DFT results

| Formula | Symmetry | Case | Functional | Result | experimental value |
|---|---|---|---|---|---|
| ordered Hg<sub>0.5</sub>Zn<sub>0.5</sub>S<sub>0.5</sub>Se<sub>0.5</sub> | R3m | +1.5% equibiaxial strain in (0001) | Stillinger-Weber (force field) | lowest ω<sub>opt</sub>(Γ) (< 0 if imaginary) 74.86 1/cm | - |
| Sn3CdS4 | P-43m | - | DFT-PBEsol | atomic volume 31.0 Å³ per atom | - |
| MnB2 | P6/mmm | +2.4% uniaxial strain along [0001] | mTASK | DOS within ~0.4 eV of E<sub>F</sub> 0.089 states/eV per atom; maximum local spin moment 3.364 μ_B | unstrained MnB2 (P6/mmm): ordered moment 2.6 μB (powder, for Mn, neutron diffraction) |
| Ag<sub>3</sub>PSe<sub>4</sub> | Pmn2<sub>1</sub> | - | DFT-r2SCAN | average electron effective mass 0.18 m0 | - |
| BaMgSbH | P4/nmm | - | SevenNet-0 (machine-learned potential) | lowest ω<sub>opt</sub>(Γ) (< 0 if imaginary) 61.94 1/cm | - |
| MgCdZnSnS4 | I-4 | - | DFT-PBEsol | atomic volume 24.3 Å³ per atom | - |
| ordered Cs<sub>0.5</sub>Rb<sub>1.5</sub>PI<sub>5</sub> | Pmm2 | - | DFT-HSE06 | computed E<sub>gap</sub> 2.53 eV | - |
| RuAuNi<sub>4</sub>Si<sub>6</sub> | Pmm2 | - | DFT-HSE06 | atomic volume 12.4 Å³ per atom | - |